Computed values

| Compound | Symmetry | Case | Theory | Result | measured |
|---|---|---|---|---|---|
| orthorhombic CoMnSi | Pnma, orthorhombic | - | AM05 | DOS within ~0.4 eV of EF 0.733 states/eV per atom; spin polarisation in the vicinity of the Fermi level -21.67 %; maximum spin magnetic moment on a single atom 2.727 Bohr magnetons | ordered moment 2.2 μB (for Mn, roughly, in the non-collinear state) |
| CrAsS₄ | C2/m, monoclinic | C2 starting geometry | r2SCAN | net magnetic moment μ 0.5 μ_B/atom | - |